Calculated properties

1. Ca2NI (No. 194), +3% biaxial strain in (10-10), no Poisson relaxation: PBEsol static dielectric constant ε0 17.3
2. SrAl2C2 (No. 164): PBEsol static dielectric constant ε0 22.5
3. NaBiHf2O6 (No. 146), uniaxial strain ε = +3% along [11-20]: PBEsol static dielectric constant ε0 33.9
4. MgZn4O5 (No. 119): r²SCAN static dielectric constant ε0 8.2
5. RbKLi2Se2 (P4mm), +3% biaxial strain in the (110) plane, other dimensions held: r²SCAN static dielectric constant ε0 9.1
6. KRbH2F4 (I422): r²SCAN static dielectric constant ε0 6.7
7. AuZn2AlTe4 (No. 121), in the AgZn2AlTe4 lattice: r²SCAN (remark: doubtful) static dielectric constant ε0 12.0
8. NaO2Cl (C2/c), +1% uniaxial strain along [001]: r2SCAN+D3(BJ) static dielectric constant ε0 4.4
9. Zr2Ta5NbO12 (P1): PBEsol (remark: doubtful) static dielectric constant ε0 14.8
10. Na2SrSe2 (P-3m1): r²SCAN static dielectric constant ε0 8.4
11. LaTiNO2 (No. 24): PBEsol (remark: doubtful: two programs disagree under PBEsol) static dielectric constant ε0 274.9
12. HZO (No. 7): r²SCAN static dielectric constant ε0 23.6 [experimental value: Hf0.5Zr0.5O2 (alloy, mixed orthorhombic/tetragonal): static permittivity 36 (298 K, 10 nm ALD film, oxygen-rich (10 s ozone dose), 1 kHz, zero bias, small-signal capacitance)]
13. SrNbSbO6 (No. 8): r²SCAN static dielectric constant ε0 12.1
14. Ag2SiS3 (No. 15): PBEsol (remark: doubtful) static dielectric constant ε0 13.5
15. CaO3 (No. 41), (001) biaxial strain, ε = +0.5%: PBEsol static dielectric constant ε0 9.7
16. Bi2LuO4F (C2/m): r2SCAN+D3(BJ)-ATM static dielectric constant ε0 47.3
17. Si3GeO8 (No. 9): PBEsol static dielectric constant ε0 5.9
18. Na2AlGaS4 (No. 121): PBEsol static dielectric constant ε0 11.7
19. LaYCu2O4 (P-3m1): r2SCAN+D3(BJ) static dielectric constant ε0 11.5
20. germanium dioxide (No. 205): r2SCAN+D3(BJ)-ATM static dielectric constant ε0 17.6 [experimental value: GeO2 (P42/mnm): static permittivity 14.5 (single crystal, in the basal plane, infrared reflectance)]
21. Sc3In2GaN6 (P3m1): r2SCAN+D3(BJ) static dielectric constant ε0 12.4
22. BaCdF4 (No. 36): PBEsol static dielectric constant ε0 11.0
23. FrLaS2 (No. 194): PBEsol static dielectric constant ε0 13.3
24. beryllium peroxide (No. 205): PBEsol static dielectric constant ε0 13.2
25. LiKAl2S4 (I-4): r²SCAN static dielectric constant ε0 8.6
26. potassium hexafluorotantalate (No. 225), in the TlTaF6 lattice: PBEsol static dielectric constant ε0 4.2
27. Y2OS2 (No. 72): PBEsol (remark: doubtful) static dielectric constant ε0 17.9
28. BaAl2Se2Te2 (No. 66), uniaxial strain ε = -1% along [100]: r²SCAN static dielectric constant ε0 9.5
29. monoclinic barium carbonate (No. 11), under 12 GPa: r²SCAN static dielectric constant ε0 8.5 [experimental value: BaCO3 (Pnma) at ambient pressure: static permittivity 8.53 (291 K, at 200 kHz)]
30. LiHg2AlSe4 (No. 82), (110) biaxial strain, ε = +2%: PBEsol (remark: doubtful) static dielectric constant ε0 14.8
31. perovskite lanthanum lutetium oxide, uniaxial strain ε = +1% along [100]: PBEsol static dielectric constant ε0 35.1 [experimental value: unstrained LaLuO3 (perovskite, Pnma): static permittivity 22 (single crystal)]
32. Rb2LiRhBr6 (No. 164), uniaxial strain ε = +2% along [11-20]: PBEsol static dielectric constant ε0 8.7